Simulation summary

Q: What does DFT-r2SCAN give for Al3 Ga1 Ir1 Sr1 (Pmma)?
A: The elastic constant C$_{11}$ is 136 GPa, the elastic constant C$_{12}$ is 60.6 GPa, the elastic constant C$_{13}$ is 32.1 GPa, the elastic constant C$_{22}$ is 151 GPa, the elastic constant C$_{23}$ is 41.2 GPa and the elastic constant C$_{33}$ is 100 GPa.

Task: estimate the DFT-r2SCAN result for Ga2 Mg1 Sr1 Zn2 (P-3m1).
Answer: elastic constant C$_{11}$ 134 GPa, elastic constant C$_{12}$ 33.7 GPa, elastic constant C$_{13}$ 23.0 GPa, elastic constant C$_{33}$ 84.9 GPa, elastic constant C$_{44}$ 24.2 GPa and elastic constant C$_{14}$ 4.4 GPa

Task: estimate the DFT-r2SCAN result for As4 Hf3 Ni2 Pd2 (Pm).
Answer: elastic constant C$_{44}$ 66.2 GPa, elastic constant C$_{55}$ 59.1 GPa, elastic constant C$_{66}$ 74.2 GPa, elastic constant C$_{15}$ 0.3 GPa, elastic constant C$_{25}$ 0.3 GPa and elastic constant C$_{35}$ -8.9 GPa

Q: What does r2SCAN+rVV10 give for Ag1 F1 O4 (C2/m)?
A: The elastic constant C$_{44}$ is 0.3 GPa, the elastic constant C$_{55}$ is 9.0 GPa, the elastic constant C$_{66}$ is 7.5 GPa, the elastic constant C$_{15}$ is 1.0 GPa, the elastic constant C$_{25}$ is 2.8 GPa and the elastic constant C$_{35}$ is -32.9 GPa.

Q: What does DFT-r2SCAN give for Ga1 Pt1 U1 (P-62m)?
A: The elastic constant C$_{11}$ is 173 GPa, the elastic constant C$_{12}$ is 75.7 GPa, the elastic constant C$_{13}$ is 111 GPa, the elastic constant C$_{33}$ is 222 GPa and the elastic constant C$_{44}$ is 59.6 GPa.

Q: What does DFT-r2SCAN give for Pd6 Pt1 V2 (C2/m)?
A: The elastic constant C$_{11}$ is 253 GPa, the elastic constant C$_{12}$ is 157 GPa, the elastic constant C$_{13}$ is 144 GPa, the elastic constant C$_{22}$ is 256 GPa, the elastic constant C$_{23}$ is 159 GPa and the elastic constant C$_{33}$ is 253 GPa.

Q: What does DFT-r2SCAN give for Cu1 Ge4 Pt3 Y2 (P-4m2)?
A: The elastic constant C$_{11}$ is 178 GPa, the elastic constant C$_{12}$ is 95.0 GPa, the elastic constant C$_{13}$ is 130 GPa, the elastic constant C$_{33}$ is 175 GPa, the elastic constant C$_{44}$ is 43.9 GPa and the elastic constant C$_{66}$ is 33.2 GPa.

Task: estimate the DFT-r2SCAN result for Cu2 Hf2 Sn1 (Cmmm).
Answer: elastic constant C$_{11}$ 220 GPa, elastic constant C$_{12}$ 81.8 GPa, elastic constant C$_{13}$ 112 GPa, elastic constant C$_{22}$ 237 GPa, elastic constant C$_{23}$ 101 GPa and elastic constant C$_{33}$ 138 GPa

Task: estimate the r2SCAN+rVV10 result for BiInS (Pnma).
Answer: elastic constant C$_{44}$ 24.3 GPa, elastic constant C$_{55}$ 17.7 GPa and elastic constant C$_{66}$ 23.3 GPa

Q: What does DFT-r2SCAN give for In1 Ni4 Ti5 (P4/m)?
A: The elastic constant C$_{16}$ is -5.2 GPa.

Q: What does DFT-r2SCAN give for Ba1 Gd2 O4 (Pnma)?
A: The elastic constant C$_{44}$ is 57.6 GPa, the elastic constant C$_{55}$ is 54.8 GPa and the elastic constant C$_{66}$ is 51.5 GPa.

Q: What does DFT-r2SCAN give for AlB2-type zirconium diboride?
A: The elastic constant C$_{11}$ is 577 GPa, the elastic constant C$_{12}$ is 55.4 GPa, the elastic constant C$_{13}$ is 122 GPa, the elastic constant C$_{33}$ is 441 GPa and the elastic constant C$_{44}$ is 256 GPa.
When it is measured, the C11 is 567.8 GPa (single crystal, 300 K), the C12 is 56.9 GPa (single crystal, 300 K), the C13 is 120.5 GPa (single crystal, 300 K), the C33 is 436 GPa (hexagonal) and the C44 is 248 GPa (hexagonal).

Q: What does DFT-r2SCAN give for LaRhGe2Si (I4mm)?
A: The elastic constant C$_{11}$ is 187 GPa, the elastic constant C$_{12}$ is 64.9 GPa, the elastic constant C$_{13}$ is 76.0 GPa, the elastic constant C$_{33}$ is 182 GPa, the elastic constant C$_{44}$ is 58.7 GPa and the elastic constant C$_{66}$ is 52.3 GPa.

Task: estimate the DFT-r2SCAN result for Co1 O2 Rb3 (Pnma).
Answer: elastic constant C$_{44}$ 8.6 GPa, elastic constant C$_{55}$ 7.2 GPa and elastic constant C$_{66}$ 12.6 GPa

Task: estimate the r2SCAN+U result for La4MgTi3O12 (P-1).
Answer: elastic constant C$_{44}$ 89.4 GPa, elastic constant C$_{55}$ 92.6 GPa, elastic constant C$_{66}$ 81.9 GPa, elastic constant C$_{14}$ 1.6 GPa, elastic constant C$_{15}$ 6.1 GPa and elastic constant C$_{16}$ 1.5 GPa

Task: estimate the r2SCAN+rVV10 result for Rb2P3 (Fmmm).
Answer: elastic constant C$_{44}$ 8.8 GPa, elastic constant C$_{55}$ 7.3 GPa and elastic constant C$_{66}$ 13.7 GPa

Q: What does DFT-r2SCAN give for Al1 Ca3 Zn1 (Cmcm)?
A: The elastic constant C$_{11}$ is 58.0 GPa, the elastic constant C$_{12}$ is 21.1 GPa, the elastic constant C$_{13}$ is 12.7 GPa, the elastic constant C$_{22}$ is 40.8 GPa, the elastic constant C$_{23}$ is 20.1 GPa and the elastic constant C$_{33}$ is 55.4 GPa.

Q: What does r2SCAN+rVV10 give for I1 Sb5 Sr8 (I-4)?
A: The elastic constant C$_{16}$ is 1.5 GPa.

Task: estimate the DFT-r2SCAN result for In2 N1 Sc2 (R-3m).
Answer: elastic constant C$_{11}$ 171 GPa, elastic constant C$_{12}$ 56.3 GPa, elastic constant C$_{13}$ 35.2 GPa, elastic constant C$_{33}$ 225 GPa, elastic constant C$_{44}$ 20.2 GPa and elastic constant C$_{14}$ 11.2 GPa

Q: What does DFT-r2SCAN give for As1 P1 Pt1 (P2$_{1}$/c)?
A: The elastic constant C$_{44}$ is 86.2 GPa, the elastic constant C$_{55}$ is 67.0 GPa, the elastic constant C$_{66}$ is 95.7 GPa, the elastic constant C$_{15}$ is 24.8 GPa, the elastic constant C$_{25}$ is -8.7 GPa and the elastic constant C$_{35}$ is -3.4 GPa.

Task: estimate the DFT-r2SCAN result for Cu4 Ni1 Yb1 (F-43m).
Answer: elastic constant C$_{11}$ 172 GPa, elastic constant C$_{12}$ 95.1 GPa and elastic constant C$_{44}$ 46.4 GPa

Q: What does DFT-r2SCAN give for MgZn2-type TmRe$_{2}$?
A: The elastic constant C$_{11}$ is 327 GPa, the elastic constant C$_{12}$ is 183 GPa, the elastic constant C$_{13}$ is 164 GPa, the elastic constant C$_{33}$ is 341 GPa and the elastic constant C$_{44}$ is 47.3 GPa.

Task: estimate the DFT-r2SCAN result for Ga1 Pt6 Sn1 (P4/mmm).
Answer: elastic constant C$_{11}$ 316 GPa, elastic constant C$_{12}$ 191 GPa, elastic constant C$_{13}$ 186 GPa, elastic constant C$_{33}$ 316 GPa, elastic constant C$_{44}$ 83.2 GPa and elastic constant C$_{66}$ 84.4 GPa

Task: estimate the DFT-r2SCAN result for TiRh2Pt (P4/mmm).
Answer: elastic constant C$_{11}$ 408 GPa, elastic constant C$_{12}$ 178 GPa, elastic constant C$_{13}$ 189 GPa, elastic constant C$_{33}$ 403 GPa, elastic constant C$_{44}$ 189 GPa and elastic constant C$_{66}$ 181 GPa